We ran HSE06@PBE on SnSi2O6 (space group C2) and found that its calculated band gap is 5.22 eV.
We ran DFT (PBEsol) on Mg5O6Zn (space group P31m, trigonal) and found that its calculated band gap is 2.79 eV.
We ran HSE06 hybrid DFT on a sheet of BiSbTa2O4S4 and found that its calculated band gap is 3.09 eV.
When Ba2O9PbSn3 (space group P4/mmm, tetragonal) is calculated with HSE06@PBE, the calculated band gap is 2.74 eV.
We ran PBE+D3(BJ) on S3Sb4Se3 (space group Pm, monoclinic) ((001) plane strained biaxially by +1.2%) and found that its calculated band gap is 0.89 eV. Experiment gives S3Sb4Se3 (alloy, Pnma) a band gap of 1.33 eV (nanostructure, optical absorption).
We ran DFT (PBEsol) on O6Se2Ti (space group P21/c, monoclinic) ((001) plane strained biaxially by +0.8%) and found that its calculated band gap is 2.52 eV.
When GeSi7 (space group R3m, rhombohedral) ((0001) plane strained biaxially by +1.6%) is calculated with DFT (PBEsol), the calculated band gap is 0.35 eV.
We ran GW (G₀W₀@PBE) on NaCl-type BrNa and found that its calculated band gap is 6.77 eV. Measurements on it find a band gap of 7.1 eV.
We ran rev-vdW-DF2 on Sn8S2Se5Te (space group Pm) (on the lattice of Ge8S2Se5Te) and found that its calculated band gap is 0.00 eV.
When MgO2Zn (space group P3m1, trigonal) ((0001) plane strained biaxially by -3.6%) is calculated with AM05, the calculated band gap is 1.47 eV. When MgO2Zn (alloy, P63mc) is measured, the band gap is 4.5 eV (film).
When MoSeTe (space group R3m, rhombohedral) ((0001) plane strained biaxially by +2%) is calculated with GW (G₀W₀@PBE), the calculated band gap is 0.73 eV.
When AlAsB3N3 (space group P3m1, trigonal) (under an applied pressure of 1 GPa) is calculated with PBE+D3(BJ), the calculated band gap is 0.00 eV.
When a two-dimensional crystal of P2S6Sn is calculated with HSE06 hybrid DFT, the calculated band gap is 2.29 eV.
When InAlN2 (space group P3m1) is calculated with HSE03, the calculated band gap is 1.51 eV. Experiment gives Al0.5In0.5N (alloy, wurtzite, P63mc) an optical gap of 2.56 eV (film, sputtered on sapphire, degenerate n-type 10^20-10^21 cm-3, Burstein-Moss shifted).
When antiperovskite Ca3SnO (space group Pm-3m) (+1.2% shear strain between [001] and [110]) is calculated with HSEsol, the calculated band gap is 0.34 eV.
When Ge4SSe3 (space group Pm) (-1% biaxial strain in the (001) plane) is calculated with PBE0, the calculated band gap is 1.81 eV. In experiments on GeS0.25Se0.75 (alloy, Pnma), the band gap is 1.27 eV (nanostructure, diffuse reflectance).
When GeN4Si2 (space group P21/m, monoclinic) (uniaxial strain ε = +0.8% along [001]) is calculated with PBE0@PBE, the calculated band gap is 5.67 eV.
We ran DFT (PBE) on a two-dimensional crystal of BiGaTe3 (remark: doubtful: the gap is so narrow that the bands may be crossed or inverted) and found that its calculated band gap is 0.08 eV.
We ran DFT (PBEsol) on Cu3InO2 (space group R-3m, rhombohedral) (under an applied pressure of 5 GPa) and found that its calculated band gap is 0.00 eV.
When Al3GaP2Sb2 (space group P-4m2, tetragonal) ((001) plane strained biaxially by +2%) is calculated with PBE0, the calculated band gap is 2.12 eV.
We ran BLYP on Al2NiTi (space group I4/mmm, tetragonal) and found that its calculated band gap is 0.00 eV.
When GaAl2N3 (space group P63mc) (+5.4% shear strain between [1-100] and [0001]) is calculated with HSE06 hybrid DFT, the calculated band gap is 4.23 eV. In experiments on GaAl2N3 (alloy, P63mc), the band gap is 4.87 eV (film, optical transmittance and reflectance).
When CuGe3Te4 (space group Cmmm, orthorhombic) is calculated with r2SCAN meta-GGA, the calculated band gap is 0.00 eV.
When Cs2F6Sn (space group Fm-3m, cubic) is calculated with r2SCAN+D3(BJ), the calculated band gap is 6.90 eV.
We ran DFT (PBE) on Mg5O7Zn2 (space group R-3m, rhombohedral) (uniaxial strain ε = +1.5% along [11-20]) and found that its calculated band gap is 2.94 eV.
When V4CN3 (space group Pm-3m) is calculated with DFT (PBEsol), the calculated band gap is 0.00 eV.
We ran HSE06@PBE on Mg6SeTe7Zn2 (space group Imm2, orthorhombic) ((001) plane strained biaxially by -0.75%) and found that its calculated band gap is 1.11 eV.
When S2Se2SnZr (space group P3m1, trigonal) (uniaxial strain ε = -2% along [1-100]) is calculated with HSE06@PBE, the calculated band gap is 1.09 eV.
When Ga2O3 (space group P-3m1, trigonal) is calculated with GW (G₀W₀@PBE), the calculated band gap is 3.91 eV. When Ga2O3 (γ, defect spinel) is measured, the band gap is 5.0 eV.
When TlGeI3 (space group R3m) (+0.8% uniaxial strain along [0001]) is calculated with GW (G₀W₀@PBE), the calculated band gap is 1.51 eV.
When C2Ge2PbSi3 (space group P3m1, trigonal) is calculated with DFT (PBEsol), the calculated band gap is 0.00 eV.
When BeZnSeTe (space group P3m1) (+1.5% biaxial strain in the (0001) plane) is calculated with RPBE, the calculated band gap is 1.31 eV.